Computed values

[GGA-PBEsol] Cs4ZnAs2 (R-3m), (11-20) surface, 15.4 Å film: computed smallest direct gap = 0.596 eV
[r²SCAN] KLaS₂ (R3̄m, no. 166), (112̄0) face, 6.4 Å slab: computed smallest direct gap = 2.301 eV
[HSE] MgZrN₂ (I4₁/amd, no. 141): computed smallest direct gap = 1.606 eV
[HSE] delafossite CuGaO₂ (R3̄m, no. 166): computed smallest direct gap = 3.831 eV [experiment: CuGaO2 (Pna21): band gap = 1.47 eV (powder, diffuse reflectance absorption edge)]
[HISS+SOC] MgPb3S2Se2 (R3m), (11-20) surface, 10.3 Å film: computed smallest direct gap = 0.927 eV
[DFT-LDA] SrN₆ (Fddd, no. 70): computed smallest direct gap = 3.666 eV
[HSE] ordered CdS₀.₄Se₀.₆ (C2, no. 5): computed smallest direct gap = 1.676 eV
[HISS] CsLi₂BiBr₆ (R3̄, no. 148), (112̄0) face, 3.5 Å slab: computed smallest direct gap = 2.250 eV
[HSE] Cs₃VO₂S₂ (Imm2, no. 44), (100) face, 13.0 Å slab: computed smallest direct gap = 3.314 eV
[GGA-PBEsol] CaAgAsO₄ (I4̄, no. 82), (100) face, 11.1 Å slab: computed smallest direct gap = 1.986 eV
[HSE] RbHgTlCl₆ (P312, no. 149), (112̄0) face, 3.4 Å slab: computed smallest direct gap = 4.145 eV
[HSE] ordered Si₀.₅Ge₀.₂₅Sn₀.₂₅ (Fmm2, no. 42): computed smallest direct gap = 0.747 eV
[HSE12s] ordered Mg₀.₂Cd₀.₈S₀.₆Te₀.₄ (I4̄m2, no. 119): computed smallest direct gap = 1.775 eV
[DFT-LDA] BiAlTe₃ (P2₁/m, no. 11), (010) face, 12.4 Å slab: computed smallest direct gap = 1.064 eV
[TASK] PtS₂Cl₂ (C2/m, no. 12), atomically thin sheet, 1-layer: computed smallest direct gap = 0.878 eV
[HSE] RbAuC2 (P4/mmm), (110) surface, 15.8 Å film: computed smallest direct gap = 2.967 eV
[HSEsol+SOC] HfGeSe (P4/nmm, no. 129), (100) face, 7.4 Å slab: computed smallest direct gap = 0.169 eV
[r²SCAN] Cd2HgTe3 (Imm2): computed smallest direct gap = 0.575 eV
[HSE12s] wurtzite-derived BeSiN₂: computed smallest direct gap = 6.847 eV
[DFT-LDA] K₂TlBr₃ (Immm, no. 71), (001) face, 7.0 Å slab: computed smallest direct gap = 3.206 eV
[HSE] Fr₂Zn₂Te₃ (C2/m, no. 12), (010) face, 6.7 Å slab (remark: doubtful: the cell's symmetry or starting geometry may have kept it from a lower structure): computed smallest direct gap = 2.174 eV
[DFT-LDA] Bi₃AsSe₃ (P2₁/m, no. 11), (010) face, 8.4 Å slab: computed smallest direct gap = 0.625 eV
[TASK] PoSbBr (P3m1), sheet, 2 layers: computed smallest direct gap = 0.620 eV
[HSE] In₂Se (C2/m, no. 12), (100) face, 9.1 Å slab (remark: doubtful): computed smallest direct gap = 0.297 eV